First-principles data

## Au2ZnSiS4 (Pmn21, orthorhombic), (001) plane strained biaxially by -1.2%
HSE06 results
lattice parameter along the a axis: 7.358 Å
lattice constant b: 7.218 Å
lattice constant c: 6.473 Å
density: 5.947 g/cm^3
mean nearest-neighbour distance: 2.217 Å
shortest S–neighbor distance in the first coordination shell: 2.126 Å

## PdCu (R-3m, rhombohedral)
r2SCAN results
lattice parameter along the a axis: 4.214 Å
lattice constant c: 5.160 Å
density: 10.67 g/cm^3
mean nearest-neighbour distance: 2.580 Å
Pd–neighbour distance averaged over the 8 closest atoms: 2.580 Å

## Pb3S2Se (Immm, orthorhombic)
PBEsol results
lattice parameter along the a axis: 4.213 Å
lattice constant b: 5.968 Å
lattice constant c: 12.65 Å
density: 7.987 g/cm^3
mean nearest-neighbour distance: 2.951 Å

## HfSnO4 (Cmmm), -1.5% biaxial strain in the (100) plane
r2SCAN results
lattice parameter along the a axis: 6.813 Å
lattice constant b: 6.717 Å
lattice constant c: 3.150 Å
density: 8.323 g/cm^3
mean nearest-neighbour distance: 2.053 Å
shortest O–neighbor distance in the first coordination shell: 2.048 Å

## ScRhAu2 (P4/mmm, tetragonal), ε_[110] = +1.5%, uniaxial
r2SCAN results
lattice parameter along the a axis: 3.971 Å
lattice constant c: 4.209 Å
density: 13.56 g/cm^3
mean nearest-neighbour distance: 2.776 Å
shortest Au–neighbor distance in the first coordination shell: 2.776 Å
longest Au bond length in the first coordination shell: 2.893 Å

## SrPtGeSi2 (Fmm2)
r2SCAN results
lattice parameter along the a axis: 6.187 Å
lattice constant b: 6.179 Å
lattice constant c: 10.07 Å
density: 7.102 g/cm^3
mean nearest-neighbour distance: 2.609 Å
Sr–neighbour distance averaged over the 17 closest atoms: 3.352 Å

## FeB-type TiSi (Pnma, orthorhombic), (100) plane strained biaxially by +0.8%
r2SCAN results
lattice parameter along the a axis: 6.462 Å
lattice constant b: 3.664 Å
lattice constant c: 5.027 Å
density: 4.239 g/cm^3
mean nearest-neighbour distance: 2.491 Å
shortest Si–neighbor distance in the first coordination shell: 2.403 Å
experimental value: TiSi (Pnma): a = 6.55, b = 3.64, c = 4.99 Å (published cell of synthetic TiSi, on the paper's own axes); unstrained TiSi (orthorhombic, Pnma): density 4.34 g/cm³ (printed as specific gravity)

## Ir4P4Te3S (R3, rhombohedral), (0001) plane strained biaxially by +3%
HSE06 results
lattice parameter along the a axis: 8.619 Å
lattice constant c: 10.18 Å
density: 9.947 g/cm^3
mean nearest-neighbour distance: 2.385 Å
shortest Ir–neighbor distance in the first coordination shell: 2.375 Å
longest Ir bond length in the first coordination shell: 2.636 Å

## Y2O2Te (I4/mmm, tetragonal), (110) plane strained biaxially by -1.6%
PBEsol results
lattice parameter along the a axis: 3.875 Å
lattice constant c: 12.10 Å
density: 6.166 g/cm^3
mean nearest-neighbour distance: 2.439 Å
shortest O–neighbor distance in the first coordination shell: 2.215 Å
longest O bond length in the first coordination shell: 2.215 Å

## Sr4As2HBr (R-3m)
r2SCAN results
lattice parameter along the a axis: 4.530 Å
lattice constant c: 40.97 Å
density: 3.977 g/cm^3
mean nearest-neighbour distance: 3.087 Å

## SrCaZnN2 (I4mm, tetragonal)
HSE06 results
lattice parameter along the a axis: 3.728 Å
lattice constant c: 12.70 Å
density: 4.160 g/cm^3
mean nearest-neighbour distance: 2.079 Å
Ca–neighbour distance averaged over the 5 closest atoms: 2.605 Å

## HfTi2N2 (C2/m, monoclinic)
r2SCAN results
lattice parameter along the a axis: 5.155 Å
lattice constant b: 9.607 Å
lattice constant c: 3.118 Å
density: 8.159 g/cm^3
mean nearest-neighbour distance: 2.098 Å
N–neighbour distance averaged over the 6 closest atoms: 2.129 Å

## chalcostibite CuSbS2 (Pnma, orthorhombic), (100) plane strained biaxially by +2.4%
r2SCAN results
lattice parameter along the a axis: 6.032 Å
lattice constant b: 3.883 Å
lattice constant c: 14.91 Å
density: 4.744 g/cm^3
mean nearest-neighbour distance: 2.330 Å
shortest S–neighbor distance in the first coordination shell: 2.289 Å
experimental value: CuSbS2 (Pnma): a = 6.016, b = 3.797, c = 14.499 Å (diffraction, on the paper's own axes); unstrained CuSbS2 (chalcostibite, Pnma): density 4.959 g/cm³ (natural mineral, specific gravity)

## WMoNi2 (Pm, monoclinic)
r2SCAN results
lattice parameter along the a axis: 2.594 Å
lattice constant b: 4.209 Å
lattice constant c: 4.776 Å
density: 12.71 g/cm^3
mean nearest-neighbour distance: 2.535 Å
interaxial angle β in the conventional cell: 95.76 deg

## LaScSb (I4/mmm, tetragonal)
r2SCAN results
lattice parameter along the a axis: 4.545 Å
lattice constant c: 16.77 Å
density: 5.858 g/cm^3
mean nearest-neighbour distance: 3.153 Å

## MgZnSeS (P1, triclinic), (001) plane strained biaxially by +1.2%
r2SCAN results
lattice parameter along the a axis: 3.894 Å
lattice constant b: 6.307 Å
lattice constant c: 7.551 Å
density: 3.698 g/cm^3
mean nearest-neighbour distance: 2.412 Å
shortest S–neighbor distance in the first coordination shell: 2.319 Å

## NaLiGa2Te4 (I-4)
HSE06 results
lattice parameter along the a axis: 6.726 Å
lattice constant c: 11.46 Å
density: 4.355 g/cm^3
mean nearest-neighbour distance: 2.704 Å

## Cs2Cd2SPo2 (C2/m), +2% uniaxial strain along [001]
HSE06 results
lattice parameter along the a axis: 15.05 Å
lattice constant b: 4.767 Å
lattice constant c: 9.390 Å
density: 5.494 g/cm^3
mean nearest-neighbour distance: 2.907 Å
shortest Cs–neighbor distance in the first coordination shell: 3.452 Å

## MgCO3 (P321), +1% uniaxial strain along [0001]
r2SCAN results
lattice parameter along the a axis: 4.609 Å
lattice constant c: 7.691 Å
density: 2.969 g/cm^3
mean nearest-neighbour distance: 1.453 Å
shortest Mg–neighbor distance in the first coordination shell: 2.094 Å
longest Mg bond length in the first coordination shell: 2.133 Å
experimental value: unstrained MgCO3 (magnesite, R-3c): density 3.05 g/cm³ (approximate, natural mineral)

## Cs2TiSe3 (Cmcm, orthorhombic), (010) plane strained biaxially by +2%
HSE06 results
lattice parameter along the a axis: 13.39 Å
lattice constant b: 9.326 Å
lattice constant c: 7.007 Å
density: 4.180 g/cm^3
mean nearest-neighbour distance: 2.838 Å
shortest Se–neighbor distance in the first coordination shell: 2.337 Å

## Cd2Hg3Te5 (R3m)
r2SCAN results
lattice parameter along the a axis: 4.647 Å
lattice constant c: 56.79 Å
density: 6.869 g/cm^3
mean nearest-neighbour distance: 2.842 Å
shortest Te–neighbor distance in the first coordination shell: 2.839 Å
longest Te bond length in the first coordination shell: 2.854 Å

## BiSeO (I4/mmm, tetragonal)
PBEsol results
lattice parameter along the a axis: 3.976 Å
lattice constant c: 15.38 Å
density: 8.306 g/cm^3
mean nearest-neighbour distance: 2.354 Å
shortest Se–neighbor distance in the first coordination shell: 2.355 Å
longest Se bond length in the first coordination shell: 2.355 Å

## W2RuNi (Pmm2), +2% uniaxial strain along [001]
r2SCAN results
lattice parameter along the a axis: 2.734 Å
lattice constant b: 4.314 Å
lattice constant c: 4.773 Å
density: 15.56 g/cm^3
mean nearest-neighbour distance: 2.655 Å
shortest W–neighbor distance in the first coordination shell: 2.638 Å

## Sc3PS2 (C2/m)
r2SCAN results
lattice parameter along the a axis: 6.429 Å
lattice constant b: 3.714 Å
lattice constant c: 9.092 Å
density: 3.518 g/cm^3
mean nearest-neighbour distance: 2.606 Å
P–neighbour distance averaged over the 6 closest atoms: 2.598 Å

## ScBr3 (R-3, rhombohedral)
r2SCAN+D3(BJ) results
lattice parameter along the a axis: 6.668 Å
lattice constant c: 18.82 Å
density: 3.914 g/cm^3
mean nearest-neighbour distance: 2.646 Å
Br–neighbour distance averaged over the 2 closest atoms: 2.646 Å
experimental value: a = 6.643, c = 18.765 Å (FeCl3 type), density 3.91 g/cm³ (293 K)

## 2H-MoTe2 (P63/mmc), -1% biaxial strain in the (0001) plane
r2SCAN+rVV10 results
lattice parameter along the a axis: 3.511 Å
lattice constant c: 14.28 Å
density: 7.651 g/cm^3
mean nearest-neighbour distance: 2.717 Å
shortest Mo–neighbor distance in the first coordination shell: 2.717 Å
longest Mo bond length in the first coordination shell: 2.717 Å
experimental value: unstrained MoTe2 (2H, P63/mmc): a = 3.53, c = 13.96 Å; unstrained MoTe2 (P63/mmc): density 7.7 g/cm³

## TiRhNi2 (I4/mmm), at 4.5 GPa
r2SCAN results
lattice parameter along the a axis: 3.588 Å
lattice constant c: 7.556 Å
density: 9.156 g/cm^3
mean nearest-neighbour distance: 2.537 Å
mean Ni-site bond distance (CN = 12): 2.582 Å

## Sr4SeTe3 (Cmmm, orthorhombic)
HSE06 results
lattice parameter along the a axis: 9.330 Å
lattice constant b: 13.19 Å
lattice constant c: 4.659 Å
density: 4.707 g/cm^3
mean nearest-neighbour distance: 3.262 Å
Te–neighbour distance averaged over the 6 closest atoms: 3.319 Å

## Rb2AuH5 (I4mm), +2.4% biaxial strain in the (001) plane
HSE06 results
lattice parameter along the a axis: 6.142 Å
lattice constant c: 8.833 Å
density: 3.717 g/cm^3
mean nearest-neighbour distance: 2.033 Å
shortest Rb–neighbor distance in the first coordination shell: 3.077 Å
longest Rb bond length in the first coordination shell: 3.190 Å

## Tl3Ga3SeS2Te3 (P1, triclinic), pressurized to 2 GPa
rVV10 results
lattice parameter along the a axis: 6.199 Å
lattice constant b: 6.435 Å
lattice constant c: 8.750 Å
density: 6.980 g/cm^3
mean nearest-neighbour distance: 2.557 Å
shortest S–neighbor distance in the first coordination shell: 2.276 Å

## SrPdH6 (R-3m, rhombohedral)
r2SCAN results
lattice parameter along the a axis: 4.828 Å
lattice constant c: 12.33 Å
density: 4.005 g/cm^3
mean nearest-neighbour distance: 1.750 Å
shortest H–neighbor distance in the first coordination shell: 1.618 Å
longest H bond length in the first coordination shell: 1.618 Å

## CsK3Cl4 (Cmmm, orthorhombic)
HSE06 results
lattice parameter along the a axis: 9.269 Å
lattice constant b: 13.08 Å
lattice constant c: 4.610 Å
density: 2.330 g/cm^3
mean nearest-neighbour distance: 3.211 Å
shortest Cl–neighbor distance in the first coordination shell: 3.150 Å